Simulation summary

## HgCdCl₄, nanosheet
DFT-HSE06 results
calculated band gap: 4.13 eV

## Ga3Al4P2As5 (Cm)
r2SCAN+rVV10 results
calculated band gap: 1.70 eV

## InTe (P6₃/mmc), +1.5% uniaxial strain along [11-20]
PBE0 results
calculated band gap: 1.30 eV
expt.: InTe (P63/mmc): band gap = 1.8 eV (film, 2 layers, scanning tunnelling spectroscopy)

## 3R-CuRhO₂
GLLB-SC results
calculated band gap: 1.67 eV
expt.: optical gap = 1.9 eV (roughly, at an unstated temperature, by diffuse reflectance, on a powder)

## MgHgS₂ (R3m), -3.6% biaxial strain in the (0001) plane
DFT-r2SCAN results
calculated band gap: 1.20 eV

## Pd4Se3S5 (R3), +0.8% biaxial strain in the (0001) plane
DFT-PBEsol results
calculated band gap: 0.00 eV

## Ga₂AlBN₄ (Pm), -3% biaxial strain in the (001) plane, other dimensions held
GW (G0W0 from PBE) results
calculated band gap: 3.60 eV

## Li₄H₃O₃Cl (P2₁/m)
HSE06@PBE results
calculated band gap: 6.41 eV